{"formula": "hexagonal Al2SeS", "sg": "P-6m2", "case": "under biaxial strain of +0.75% in the (0001) plane", "xc": "revPBE+D3(BJ)", "atomic volume [A^3/atom]": 22.1}
{"formula": "orthorhombic TaNb3As2Bi2", "sg": "Pmm2", "case": "uniaxially strained by +3% along [001]", "xc": "WC", "atomic volume [A^3/atom]": 20.4}
{"formula": "trigonal Al2Cu", "sg": "P-3m1", "case": "under biaxial strain of +1.2% in the (0001) plane", "measured": "unstrained Al2Cu (I4/mcm): volume = 14.96 Å³/atom (diffraction)", "xc": "CHGNet 0.3.0 (machine-learned potential)", "atomic volume [A^3/atom]": 15.0}
{"formula": "L12 PtNi3", "case": "under 2 GPa", "xc": "TPSS", "atomic volume [A^3/atom]": 11.8}
{"formula": "L10 PtFe", "measured": "volume = 13.70 Å³/atom (diffraction)", "xc": "PET-OMat-S (machine-learned potential)", "atomic volume [A^3/atom]": 14.3}
{"formula": "tetragonal Pd3Sb", "sg": "I-4", "xc": "PET-OMat-S (machine-learned potential)", "atomic volume [A^3/atom]": 17.4}
{"formula": "fluorite HfH2", "sg": "Fm-3m", "measured": "HfH2 (I4/mmm): volume = 8.77 Å³/atom (diffraction)", "xc": "DFT (r2SCAN)", "atomic volume [A^3/atom]": 8.7}
{"formula": "InGaAlAs3", "sg": "Imm2", "xc": "PET-OMat-S (machine-learned potential)", "atomic volume [A^3/atom]": 25.5}
{"formula": "Ca3CdF8", "sg": "Cmmm", "xc": "AM05", "atomic volume [A^3/atom]": 13.5}
{"formula": "tetragonal Bi", "sg": "P4/nmm", "case": "under 1.5 GPa", "measured": "Bi (R-3m) at ambient pressure: volume = 34.99 Å³/atom (4 K, diffraction)", "xc": "MACE-MPA-0 (machine-learned potential)", "atomic volume [A^3/atom]": 33.5}
{"formula": "zincblende CdTe", "measured": "volume = 34.01 Å³/atom (diffraction)", "xc": "TPSS", "atomic volume [A^3/atom]": 36.1}
{"formula": "hexagonal K6ZnSe4", "sg": "P63mc", "case": "under biaxial strain of +1.5% in the (0001) plane", "xc": "DFT (r2SCAN)", "atomic volume [A^3/atom]": 32.8}
{"formula": "monoclinic Tl2ZnHfS4", "sg": "C2/m", "xc": "MACE-MPA-0 (machine-learned potential)", "atomic volume [A^3/atom]": 23.9}
{"formula": "Au3Cd", "sg": "Pm-3m", "measured": "Au3Cd (P4/mmm): volume = 17.46 Å³/atom (diffraction)", "xc": "DFT (PBEsol)", "atomic volume [A^3/atom]": 17.5}
{"formula": "CsLi3S2", "sg": "P-3m1", "case": "-1% biaxial strain in the (0001) plane", "xc": "DFT (PBE)", "atomic volume [A^3/atom]": 33.3}
{"formula": "NbMo2CrN4", "sg": "P2/m", "xc": "DFT (PBEsol)", "atomic volume [A^3/atom]": 9.6}
{"formula": "monoclinic TeSe", "sg": "C2", "case": "C2 configuration, 33% heteroatomic pairs", "xc": "DFT (PBEsol)", "atomic volume [A^3/atom]": 29.1}
{"formula": "YPtBi", "sg": "F-43m", "case": "+1.6% uniaxial strain along [001]", "xc": "PW91", "atomic volume [A^3/atom]": 25.8}
{"formula": "tetragonal EuCdZn10", "sg": "I41/amd", "xc": "PBE+U", "atomic volume [A^3/atom]": 17.1}
{"formula": "ZnCdBi4O12", "sg": "Pm", "case": "+0.8% biaxial strain in the (100) plane", "xc": "DFT (PBE)", "atomic volume [A^3/atom]": 14.6}
{"formula": "tetragonal Ba2TiVO6", "sg": "P4/mmm", "case": "uniaxially strained by +3% along [001]", "xc": "DFT (r2SCAN)", "atomic volume [A^3/atom]": 12.7}
{"formula": "cotunnite-type CaH2", "sg": "Pnma", "measured": "volume = 12.25 Å³/atom (150 K, diffraction)", "xc": "DFT (PBE)", "atomic volume [A^3/atom]": 11.9}
{"formula": "GaAl7As8", "sg": "C2/m", "case": "-1.5% uniaxial strain along [100]", "xc": "DFT (PBEsol)", "atomic volume [A^3/atom]": 18.1}
{"formula": "orthorhombic WOsFeB2", "sg": "Pnnm", "xc": "DFT (PBE)", "atomic volume [A^3/atom]": 10.4}